At the DFT (PBEsol) level, δ-AuSn shows a mean atomic volume of 22.4 Å³/atom. When it is measured, the volume is 22.35 Å³/atom (diffraction).
According to hybrid DFT (HSE06), BiInF6 in No. 147 (remark: doubtful: it relaxed to a cell whose proportions differ from the given one's by over 8%) has a mean atomic volume of 19.2 Å³/atom.
At the DFT (r2SCAN) level, Zr2Pd2InP in No. 122 (+0.75% (100) biaxial strain) shows a median optical transition energy E_med of 2.657 eV, an E_strained − E_unstrained of 1.217 meV per atom and a ⟨σ∥⟩ (tension positive) of 1.318 GPa.
At the vdW-DF2 level, W in Pm-3n shows a D(E) averaged from about 0.2 eV below to about 0.2 eV above EF of 0.386 states/eV per atom.
According to DFT (PBEsol), NaBe4Sb3 in No. 166 has a D(E) averaged from about 0.2 eV below to about 0.2 eV above EF of 0.124 states/eV per atom.
At the hybrid DFT (HSE06) level, BeHg3TeS3 in No. 38 shows an E_onset (α = 10 μm⁻¹) of 2.649 eV, a reflectance at 589 nm of 23.17 %, a n(589 nm) of 2.831, an Im(ñ) at 589 nm of 0.249, a n(193 nm) of 2.268 and an Im(ñ) at 193 nm of 1.554.
At the DFT (r2SCAN) level, Zn4Cd6SeSTe8 in P1 (-0.5% biaxial strain in the (001) plane) shows a maximum first-shell S–neighbour separation r_max of 2.595 angstrom and an εzz (z normal to the (001) plane) of 0.538 %.
According to PET-OMat-S (machine-learned potential), NiPt4Al5 in P3m1 has a Hill-averaged shear modulus GH of 29.92 GPa, a polycrystalline Young's modulus (Hill) of 83.61 GPa, a second-order elastic constant C11 of 176.6 GPa, a second-order elastic constant C12 of 108.1 GPa, a second-order elastic constant C13 of 100.5 GPa and a second-order elastic constant C33 of 261.8 GPa.
According to DFT (r2SCAN), NiAs-type IrSn (under 12 GPa pressure) has a mean atomic volume of 18.3 Å³/atom. Measurements on IrSn (P63/mmc) at ambient pressure find a volume of 19.05 Å³/atom (diffraction).
According to HSE06+D3, C3H12AlN in No. 160 has a mean atomic volume of 9.4 Å³/atom.
At the DFT (PBEsol) level, Sr3BiO6 in No. 148 (uniaxial strain ε = +0.5% along [0001]) shows a mean atomic volume of 16.4 Å³/atom.
At the DFT (r2SCAN) level, InAl4N2As3 in No. 119 shows a θD^el of 409.1 K.